DFT results

1. N2NiZr4 (Cmcm): r²SCAN R(450 nm) 45 %, R(550 nm) 45 %, R(633 nm) 49 %, R(650 nm) 50 %
2. Co5Cr3 (Cmmm): r²SCAN electronic DOS at the Fermi energy 0.59 per eV per atom
3. K2SiZn (Cmcm): r²SCAN calculated electronic band gap 0.54 eV
4. Ba2O7Ta2 (C2/m): r²SCAN calculated Eg^dir 4.73 eV, bandgap calculated with spin–orbit coupling (SOC) 4.70 eV
5. Ag2ZnSiS4 (Pmn21): HSE06 calculated Eg^dir 2.54 eV, bandgap calculated with spin–orbit coupling (SOC) 2.54 eV; vs experiment: Ag2ZnSiS4 (Pc): optical gap 3.28 eV (at an unstated temperature, by diffuse reflectance spectroscopy); Ag2ZnSiS4 (monoclinic, Pc): band gap 3.28 eV (direct)
6. CoMoNi4 (C2/m): r²SCAN V/N 11.3 Å^3/atom
7. CeOs4Sb12 (Im-3): r²SCAN average Ce Bader charge 1.56 e, average Os Bader charge -0.71 e, average Sb Bader charge 0.11 e
8. AgF4Y (I4_1md): r²SCAN shifted to the HSE06 gap optical absorption edge at 1 μm⁻¹ (direct transitions only) 5.02 eV, calculated offset of the absorption onset above the band gap 0.76 eV, optical absorption edge at 10 μm⁻¹ (direct transitions only) 7.46 eV, 589 nm absorption coefficient due to k-conserving transitions 0.00 per μm, ideal PCE at 0.5 μm absorber thickness (direct transitions only) 0.0 %